Simulation summary

According to PBEsol, tetragonal Fe₂Pt₃Co₃ [P4mm, #99] (+2.4% biaxial strain parallel to (001)) (remark: doubtful) has a ΔE vs. the undeformed cell of 12.04 meV atom⁻¹. According to HSE06@PBE, tetragonal Sr₂ZrPbO₆ [P4/mmm, #123] (at the lattice parameters of Ba₂ZrPbO₆) has a calculated min. direct gap of 3.008 eV. According to PET-OMat-S (machine-learned potential), B-phase VO₂ (applied [010]–[001] shear of +1.8%) has a ΔE vs. the undeformed cell of 0.319 meV atom⁻¹ and a shearing stress (τ) of 0.773 GPa. According to PBEsol, orthorhombic ZnSiO₃ [Imm2, #44] (+2.4% biaxial strain parallel to (100)) has an average volume per atom of 9.1 A^3/atom. Experiment gives unstrained ZnSiO3 (C2/c) a volume of 11.05 Å³/atom (diffraction).